Q: What does Boltzmann equation in r2SCAN give for wurtzite-derived Mg2SbN3?
A: The coherence fraction κC/(κP + κC) at 300 K from r2SCAN BTE calculations is 0.36 %, the lattice thermal conductivity anisotropy ratio κ_max/κ_min at 300 K (BTE, r2SCAN) is 1.25, the κ_lat along the lowest-conductivity axis (T = 300 K, BTE, r²SCAN) is 38.24 W/(m·K), the mean relative phonon linewidth at 300 K (BTE, r2SCAN) is 0.48 % and the average lattice thermal conductivity at 300 K (r2SCAN) is 41.69 W/(m·K).

Q: What does r2SCAN+rVV10 give for CaB2C6 (No. 38)?
A: The density ρ is 2.17 g/cm3 and the cohesive energy (E_coh) is 6.98 eV atom⁻¹.

Task: estimate the DFT (r2SCAN) result for Dy3Pd2Ge3 (No. 63).
Answer: cell volume per atom 20 Å^3/atom

Q: What does r2SCAN+rVV10 give for Aurivillius-phase Bi2W2O9 (No. 60)?
A: The cell volume per atom is 13 Å^3/atom.
As measured, it has a volume of 13.41 Å³/atom (298 K, diffraction).

Q: What does DFT (r2SCAN) give for the (0001) face of MnAl2Si (No. 194)?
A: The workfunction is 3.7 eV.

Q: What does r2SCAN+rVV10 give for Cu2CdSnTe2Se2 (Fmm2)?
A: The density ρ is 5.95 g/cm3, the decomposition energy ΔEd (compound minus competing phases) is 32 meV per atom and the cohesive energy (E_coh) is 3.26 eV atom⁻¹.

Q: What does DFT (r2SCAN) give for Ba3Lu2O5Te (No. 123)?
A: The cell volume per atom is 20 Å^3/atom.

Task: estimate the DFT (r2SCAN) result for Lu2Te3 (Fddd).
Answer: density ρ 7.31 g/cm3, decomposition energy ΔEd (compound minus competing phases) -149 meV per atom and cohesive energy (E_coh) 4.65 eV atom⁻¹
When it is measured, the density is 7.8 g/cm³.

Q: What does r2SCAN, with independent particles give for Pd4Au3Ga (No. 139)?
A: The Im(ñ) of the film at 365 nm is 2.41 and the refractive index n of the film at 365 nm is 1.72.

Task: estimate the Boltzmann equation in the hybrid HSE06 result for SrCeO3 (Pnma) (temperature: 600).
Answer: average phonon linewidth-to-frequency ratio at 600 K from the Boltzmann transport equation with HSE06 12.34 %

Task: estimate the r2SCAN+rVV10 result for Zr2CuSb3 (P21/m).
Answer: cell volume per atom 22 Å^3/atom
In experiments on Zr2CuSb3 (P-4m2), the volume is 22.51 Å³/atom (diffraction).

Q: What does r2SCAN+rVV10 give for Ag2BeSnS4 (No. 121)?
A: The shear modulus μ is 21 GPa and the elastic modulus (E) is 57 GPa.